ordered HgSe0.25S0.75 (P-43m, #215) by PET-MAD-S 1.6 (machine-learned potential) => isotropic shear modulus μ (Hill approximation) 12.52 GPa, VRH Young's modulus 34.76 GPa, enthalpy of mixing ΔH_mix from the F-43m end members HgSe and HgS 3.914 meV/atom, Poisson's ratio (Hill) 0.388, polycrystalline longitudinal elastic wave velocity v_l 3.017 km s⁻¹, transverse sound velocity v_t of the polycrystalline aggregate 1.291 km s⁻¹
Ga3NAs2(100) surface (I-4m2, #119), 7.6 Å slab by PBE => mean nearest-neighbor separation 2.207 Å, film thickness (nucleus to nucleus) 6.403 Å, minimum interatomic distance 1.934 Å
GaSe (P-6m2), sheet, 4 layers by PBE+D3(BJ) => theoretical minimum direct energy gap 1.129 eV [measured: bulk GaSe (2H epsilon layered hexagonal, P-6m2): smallest direct gap = 2.02 eV (300 K, optical absorption)]
ordered CdS0.5Se0.5 (P3m1, #156), neutral interstitial Cd (Cd_i), 36-atom host supercell by HSE06@PBE => theoretical maximum bandgap in the neighbourhood of the Fermi energy 0.947 eV, theoretical HOMO-LUMO energy gap ΔE_HL 0.407 eV